DFT results

HSE predicts that TiMoCN (P3m1) has a net spin moment of 0.2 Bohr magnetons per atom.

GGA-PBE gives a (001) slab of ordered MnSi$_{0.5}$Ge$_{0.5}$ (P2$_{1}$) (9.2 Å slab) a net spin moment of 0.9 Bohr magnetons per atom.

GGA-PBEsol gives the (010) surface of CoFe (Cmmm) (4.0 Å film) a net spin moment of 2.3 Bohr magnetons per atom.

RPBE predicts that the (100) surface of FeCoNi (Imm2) (4.9 Å film) has a net spin moment of 1.8 Bohr magnetons per atom.

r²SCAN predicts that the (001) surface of Pd3Ni (C2/c) (4.4 Å film) has a net spin moment of 0.5 Bohr magnetons per atom.

r²SCAN predicts that Zr$_{3}$RuW$_{2}$Si$_{3}$ (Amm2) has a net spin moment of 0.0 Bohr magnetons per atom.

GGA-PBE predicts that a (110) slab of CoPtAl$_{2}$ (P4/mmm) (4.2 Å slab) has a net spin moment of 0.1 Bohr magnetons per atom.

GGA-PBE predicts that tetragonal rutile vanadium dioxide has a net spin moment of 0.3 Bohr magnetons per atom.

GGA-PBEsol gives a (10$\bar{1}$0) slab of hcp cobalt (P6$_{3}$/mmc) (6.5 Å slab) a net spin moment of 1.7 Bohr magnetons per atom.

GGA-PBEsol predicts that a (001) slab of bcc iron (12.6 Å slab) has a net spin moment of 2.3 Bohr magnetons per atom.

LDA predicts that Fe$_{3}$Co (Cmmm) has a net spin moment of 2.2 Bohr magnetons per atom. Measurements on Fe3Co (phase not stated) find a saturation moment per atom of 2.5 μB (approximate peak value of Fe-Co alloys near this composition).

GGA-PBEsol predicts that a (001) slab of FeCo$_{5}$ (P2/m) (18.1 Å slab) has a net spin moment of 1.8 Bohr magnetons per atom.

GGA-PBEsol predicts that Co$_{3}$Fe (Pm$\bar{3}$m) has a net spin moment of 1.8 Bohr magnetons per atom.

AM05 predicts that B20 manganese monosilicide (P2$_{1}$3) has a net spin moment of 0.4 Bohr magnetons per atom. Experiment gives MnSi (P213) a saturation moment per atom of 0.2 μB (cubic B20, single crystal, SQUID magnetometry).

GGA-PBE gives Fe$_{3}$Sn (P6$_{3}$/mmc) a net spin moment of 1.7 Bohr magnetons per atom. In the lab, it shows a net moment of 1.7 μB/atom (at 2 K, by SQUID magnetometry, on a single crystal).

HSEsol predicts that a nanosheet of chromium oxybromide (CrOBr) has a net spin moment of 1.0 Bohr magnetons per atom.